HSE06 hybrid DFT gives Ca$_{2}$GeO$_{4}$ in Pbam, no. 55 an average volume per atom of 12 A^3/atom. Measurements on Ca2GeO4 (Pnma) find a volume of 14.46 Å³/atom (295 K, diffraction). r2SCAN meta-GGA gives PbIn$_{2}$S$_{4}$ in C2/m, no. 12 a calculated band gap of 1.1 eV.